Computed values

Crystal	Symmetry	System	Theory	Remark	Calculated band gap Eg [eV]	measured
K3AgH2N2	R3m	-	r2SCAN	-	0.00	-
LiGaO2 (lithium gallate)	Pna21	(100) surface, 5.4 Å film	PW91	-	3.42	bulk LiGaO2 (orthorhombic, Pna21): band gap = 5.6 eV
Fe3Co2Ni	P2/m	-	r2SCAN	-	0.00	-
Ge2STe	Cm	(010) surface, 6.0 Å film	PBE	-	0.81	-
1T-PtSe2	P-3m1	sheet, 1 layer	r2SCAN	-	1.54	PtSe2 (layered 1T, P-3m1): band gap = 0.6 eV (few layers, 2 layers, scanning tunneling spectroscopy)
MgCdCo4O8	F-43m	-	PBE	doubtful	0.68	-
ZrO2	Pca21	(100) surface, 5.3 Å film	PBE0@PBE	-	6.38	bulk ZrO2 (P21/c): band gap = 5.5 eV
CoP (cobalt monophosphide)	Pnma	(001) surface, 13.7 Å film	PBEsol	-	0.00	-
Ga3AlAs3Sb	Cm	(010) surface, 10.2 Å film	HSE06@PBE	-	1.18	-
2H-barium cobaltite	-	-	WC	-	0.00	-
PtP2SnSe6	C2	-	HSE06@PBE	-	1.08	-
Ge4TeSe3	-	freestanding sheet	HSE06	-	1.46	-
Ga4PN3	P-43m	-	HSEsol	-	0.59	-
In4SbP3	P-43m	-	revPBE+D3(BJ)	-	0.18	-
ZrSe2 (zirconium diselenide)	-	freestanding sheet	PBEsol	-	0.34	-
Nb2CN	P-3m1	(10-10) surface, 5.2 Å film	PBEsol	-	0.00	-
CdZnS2	-	(11-20) film, about 8 Å thick (on the ordered crystal's own axes), with Se for the outermost S	HSE06@PBE	-	3.13	-
Sc4AlN5	C2/m	(100) surface, 4.5 Å film	PBEsol	-	0.00	-
CaSO4 (calcium sulfate)	F-43m	(110) surface, 9.0 Å film	PBE+D4	-	4.03	-
reidite (ZrSiO4)	I41/a	-	PBEsol	-	4.27	ZrSiO4 (body-centred tetragonal, I41/amd): band gap = 6.5 eV (approximate)
α-cristobalite silica	P41212	(001) surface, 8.8 Å film	HSE06@PBE	-	5.48	bulk SiO2 (quartz, P3121): band gap = 9.0 eV (approximate)
L11 NiCu	R-3m	(11-20) surface, 7.4 Å film	PBEsol	-	0.00	-
KCrSbAsS7	P1	-	PBEsol0	-	2.37	-
Al3N2As	-	(100) film, about 10 Å thick (on the ordered crystal's own axes), with Sb for the outermost As	HSEsol	-	1.99	-